With r2SCAN meta-GGA, we obtain for WMoO6 (P4cc) (-0.75% biaxial strain in the (001) plane) a lattice strain Δd/d0 of the (001) planes of 0.358 %.
With PBE+D3(BJ), we obtain for ZrPtS4 (P2/m) a harmonic average of the effective mass of holes over crystal directions of 0.530 m0, a Voigt–Reuss–Hill shear modulus of 25.37 GPa, a VRH-averaged elastic modulus E of 63.17 GPa and a Poisson's ratio (Voigt–Reuss–Hill average) of 0.245.
Calculations on an isolated sheet of AgBiCl4 (+4% uniaxial strain along the shortest lattice vector, other dimensions fixed) with DFT (PBE) yield a theoretical bandgap of 1.57 eV.
With DFT-LDA, we obtain for Mg6SSe4Te (P3m1) a theoretical smallest direct gap of 1.294 eV.
With DFT (PBE), we obtain for cubic barium zirconate (+0.8% (110) biaxial strain) a total energy per atom referenced to zero strain of 1.568 meV/atom and an average in-plane stress (σxx + σyy)/2 (tensile > 0) of 2.307 GPa.
With r2SCAN meta-GGA, we obtain for tusionite (MnB2SnO6) a total magnetic moment per atom of 0.00 μB per atom. Experimentally, it has a saturation moment per atom of 0.502 μB (powder, in a saturating field, 1.8 K, saturation magnetization in fields up to 14 T).
With Tersoff (force field), we obtain for an isolated sheet of boron nitride (biaxially strained in plane by +3%) (remark: without LO-TO splitting) a highest Γ-point phonon frequency of 1485 cm-1.
Calculations on LuCu2Tl (Fm-3m) with PBE+D3(BJ) yield an atomic volume of 17.3 A^3/atom.
Calculations on LaLuSi2O7 (C2) (sheared by +2.25% between the [100] and [010] axes) with DFT (PBE) yield a total energy per atom referenced to zero strain of 0.894 meV/atom and a tangential stress of 0.922 GPa.
Calculations on alpha-molybdenum monoboride (-2.4% (110) biaxial strain) with DFT-LDA yield a density of states within about 0.2 eV of the Fermi energy of 0.306 states/eV per atom, a total energy per atom referenced to zero strain of 29.26 meV/atom and an average in-plane stress (σxx + σyy)/2 (tensile > 0) of -20.10 GPa.
Calculations on GeSi3C3Sn (P3m1) (-0.8% [11-20] uniaxial strain) with PET-OMat-S (machine-learned potential) yield an atomic volume of 14.1 A^3/atom.
With MACE-MPA-0 (machine-learned potential), we obtain for Ru4Co3Ni (P4/mmm) a lowest optical-branch frequency at the BZ center (negative for an imaginary mode) of 104.6 cm-1.